Computed values

HSE03 predicts that vanadium on the Ti site in pyrochlore Ti2La2O7 (1/8 substitution) has a theoretical energy gap between occupied and unoccupied states of 2.526 eV, a net spin magnetisation per cell of 1 μB and a maximum local spin moment of 0.816 μB.

r2SCAN meta-GGA predicts that a neutral N monovacancy (V_N) (next to 2 Si) in ZrSi4GeN8 [I-4] (supercell of 28 atoms) has a theoretical widest gap in the density of states around EF of 0.780 eV and a theoretical energy gap between occupied and unoccupied states of 0.588 eV.

r²SCAN+rVV10 gives ordered W0.75Mo0.25Te2 [Pm] a density of states within about 0.4 eV of the Fermi energy of 0.268 states/eV per atom.

GGA-PBEsol gives the (11-20) surface of Ti4HgPbC2 [P-6m2] (7.8 Å film) a work function of 3.68 eV.

WC gives a film, in (001) orientation, of AgZr2 (thickness ≈ 12 Å, Ti substituted for the outermost Zr) a maximum local spin moment of 1.757 μB.

optB88-vdW gives SnSi4Ge4C [Cm] a heat of formation of 0.23 eV per atom.

WC predicts that a (001) slab of rock-salt TiN (6.4 Å thick layer) has a work function of 2.96 eV. As measured, TiN (Fm-3m) has a work function of 4.7 eV.

GGA-PBEsol predicts that a nanosheet of Bi6Sb2Se7S5 has a ⟨dNN⟩ of 2.747 angstrom, a z_max − z_min of the atomic positions of 7.024 angstrom, a lattice parameter a of 8.053 angstrom, a lattice parameter b of 8.060 angstrom, an average distance from Se to its 3 nearest neighbors of 2.895 angstrom and an average distance from S to its 3 nearest neighbors of 2.753 angstrom.

PBE+U predicts that a (100) slab of rutile VO2 (9.2 Å thick layer) (remark: doubtful: it includes the strain energy of another functional's geometry) has a γ_surf of 0.33 J m-2.

GGA-PBEsol predicts that the (001) surface of IrO2 [P42/mnm] (9.5 Å film) has a density of states within about 0.2 eV of the Fermi energy of 0.682 states/eV per atom.

GGA-PBE predicts that MoGeSi [I4mm] has a volume of 14.4 Å3/atom.

MACE-MPA-0 (machine-learned potential) predicts that a (010) slab of AlIn2Sb2As [Imm2] (6.6 Å thick layer) has a γ_surf of 0.39 J m-2.

r²SCAN+rVV10 predicts that Al4CuPt [I422] has a density of states within about 0.4 eV of the Fermi energy of 0.330 states/eV per atom.

AM05 predicts that Zr4CN3 [R-3m] has a density of states within about 0.4 eV of the Fermi energy of 0.290 states/eV per atom.

GGA-PBE predicts that a neutral Pd monovacancy (V_Pd) in Pd2CaSi2 [I4/mmm] (25-atom supercell, referenced to the pure elements) (remark: doubtful: it includes the strain energy of another functional's geometry) has an energy of formation of 1.89 eV.

r²SCAN+D3(BJ) gives a (100) slab of umangite (Cu3Se2) (12.5 Å thick layer) a density of states within about 0.2 eV of the Fermi energy of 0.669 states/eV per atom.

DFT-LDA predicts that a (010) slab of Zn2MgS3 [Cc] (11.5 Å thick layer) has a VBM depth below vacuum of 6.22 eV.

GGA-PBEsol gives a (11-20) slab of Si2CGe [P3m1] (3.5 Å thick layer) a ⟨dNN⟩ of 1.922 angstrom, a slab thickness between the outermost nuclei of 3.266 angstrom and a shortest interatomic distance of 1.743 angstrom.

GGA-PBEsol gives Ag on the Cd site (Ag_Cd) (site 2 of 2) in ZnHgCdS3 [P3m1] (Ag doping level: 25%) (remark: doubtful) a net spin magnetisation per cell of 0.001 μB and a maximum local spin moment of 0.000 μB.

r²SCAN+SOC predicts that a neutral Hf monovacancy (V_Hf) in Hf3As2S3 [P-62m] (24-atom supercell, referenced to the pure elements) (remark: doubtful: it includes the strain energy of another functional's geometry) has an energy of formation of 5.17 eV.

GGA-PBEsol predicts that a neutral N interstitial in CsSi [Cmcm] (36-atom cell) (remark: doubtful) has a density of states within about 0.4 eV of the Fermi energy of 0.493 states/eV per atom.

rSCAN gives NbN [I41md] a volume of 11.1 Å3/atom. Experimentally, NbN (Fm-3m) has a volume of 10.57 Å³/atom (diffraction).

vdW-DF-C09 predicts that a neutral vacancy (V_Si) in diamond cubic Si (supercell of 32 atoms) (remark: doubtful: the moment doesn't fit the electron count, so bands are partly filled on this k-mesh) has a net spin magnetisation per cell of 0.659 μB and a maximum local spin moment of 0.093 μB.

WC predicts that Sn on the In site (Sn_In) (next to 1 P and 3 Sb) in ordered InP0.5Sb0.5 [R3m] (Sn doping level: 25%) has a density of states within about 0.4 eV of the Fermi energy of 0.327 states/eV per atom.

r2SCAN meta-GGA predicts that a (001) slab of NaCl-type YS (21.8 Å thick layer) has a γ_surf of 0.67 J m-2.

PET-OMat-S (machine-learned potential) gives Fe on the W site (Fe_W) in Mo3WSe2Te6 [P3m1] (1/4 substitution) (remark: doubtful: it includes the strain energy of another functional's geometry) a substitution energy E_sub of 1.20 eV.

GGA-PBEsol predicts that a nanosheet of Hf2SeSTe2 (remark: doubtful: it includes the strain energy of another functional's geometry) has a mixing enthalpy ΔH_mix with respect to HfSeTe and HfSTe in the same 2D structure of -0.558 meV atom⁻¹.

HSEsol predicts that a nanosheet of SnGe3N2Br2 (remark: doubtful) has a CBM depth below vacuum of 4.43 eV.

DFT-LDA gives a neutral As monovacancy (V_As) in AlGaNAs [R3m] (28-atom supercell, referenced to the pure elements) (remark: doubtful: it includes the strain energy of another functional's geometry) an energy of formation of 0.21 eV.

vdW-DF-C09 predicts that a (110) slab of L10 PtNi (9.5 Å thick layer) has a work function of 5.19 eV.

DFT-LDA gives a (11-20) slab of AlGa2AsSb2 [P3m1] (6.4 Å thick layer) a VBM depth below vacuum of 5.10 eV.

PBE+D3(BJ) predicts that a nanosheet of Bi2O2ClBr [P21/m] (2L) has a CBM depth below vacuum of 4.82 eV.